Task: estimate the rigid-ion Morse (force field) result for ZnGeO3 ilmenite ((10-10) biaxial strain, ε = -1%).
Answer: volume 9.6 Å³ per atom

Task: estimate the PBEsol result for Pb4SnSe5 in R-3m.
Answer: volume 28.0 Å³ per atom

Q: What does rigid-ion Morse (force field) give for orthorhombic perovskite MgGeO3 (ε_[001] = -3%, uniaxial)?
A: The volume is 9.3 Å³ per atom.
Experiment gives unstrained MgGeO3 (C2/c) a volume of 10.88 Å³/atom (293 K, diffraction).

Q: What does GFN1-xTB (tight binding) give for In2GaAlN4 in Cm (+2% biaxial strain in the (001) plane)?
A: The volume is 15.1 Å³ per atom.

Task: estimate the r²SCAN result for TaGe2 in I4/mmm (at 9 GPa).
Answer: volume 16.7 Å³ per atom
When TaGe2 (P6222) at ambient pressure is measured, the volume is 15.79 Å³/atom (diffraction).

Q: What does PBE give for Sr2HfSnO6 in C2/m (P = 4.5 GPa)?
A: The volume is 13.4 Å³ per atom.

Task: estimate the PET-OMat-S (machine-learned potential) result for Cu2NiSnSe4 in I-4 (+1% biaxial strain in the (110) plane).
Answer: volume 22.8 Å³ per atom

Q: What does PBE give for mu-Nb7Ni6?
A: The volume is 14.5 Å³ per atom.

Q: What does LDA give for LiInAuSn in F-43m?
A: The volume is 19.3 Å³ per atom.

Task: estimate the MACE-MPA-0 (machine-learned potential) result for ordered CuGa0.5Al0.5O2 in P-3m1 ((10-10) biaxial strain, ε = +1.2%).
Answer: volume 11.0 Å³ per atom

Task: estimate the PET-OMat-S (machine-learned potential) result for WAs in P6_3mc.
Answer: volume 17.7 Å³ per atom

Task: estimate the r²SCAN result for Ag in Fm-3m.
Answer: volume 17.3 Å³ per atom
Measurements on it find a volume of 16.87 Å³/atom (diffraction).

Task: estimate the LDA result for VSSe in P-6m2 (non-spin-polarized).
Answer: volume 17.2 Å³ per atom

Q: What does PET-OMAD-S (machine-learned potential) give for LaCuOSe in P4/nmm (+2% biaxial strain in the (001) plane)?
A: The volume is 17.9 Å³ per atom.
In experiments on unstrained LaCuOSe (P4/nmm), the volume is 18.19 Å³/atom (diffraction).

Task: estimate the PBEsol result for FeCoPt in Imm2 (+2% uniaxial strain along [010]).
Answer: volume 12.5 Å³ per atom

Task: estimate the PBEsol result for PtCuAl4 in Cmmm.
Answer: volume 16.8 Å³ per atom